AuSbV2O7 in C2 | PET-MAD-S 1.6+D3(BJ) (machine-learned potential) (remark: without LO-TO splitting) | highest Γ-point phonon frequency: 960 1/cm
InFe3O6 in R3 | DFT (PBEsol) | unit-cell parameter a: 5.135 Å | lattice parameter c: 13.83 Å | ρ_calc: 5.968 g/cm^3 | average nearest-neighbor distance ⟨dNN⟩: 1.950 Å | shortest center-to-vertex distance in the Fe coordination polyhedron: 1.927 Å | maximum first-shell bond length around iron: 2.132 Å
stannite CZGeSe in I-42m, tetragonal, P = 4 GPa | r2SCAN meta-GGA | volume per atom: 20.7 A^3/atom; vs lab value: Cu2ZnGeSe4 (I-42m) at ambient pressure: volume 21.73 Å³/atom (diffraction)
Sb2SSeTe in R3m, rhombohedral | DFT-LDA | orientationally averaged effective hole mass (harmonic average): 0.196 m_e
CaGeP2 in P3m1, trigonal | PET-OMat-S (machine-learned potential) | volume per atom: 26.7 A^3/atom
NbTiN2Br2 in P-6m2, hexagonal | DFT (PBEsol) | computed band gap: 0.00 eV
K2As2SnS6 in P-3, trigonal, uniaxial strain ∥ [11-20]: +1.5% | DFT (PBE) | volume per atom: 27.3 A^3/atom; vs lab value: unstrained K2As2SnS6 (P-3): volume 25.59 Å³/atom (293 K, diffraction)
cubic perovskite cesium calcium tribromide, P = 6 GPa | CHGNet 0.3.0 (machine-learned potential) | volume per atom: 31.9 A^3/atom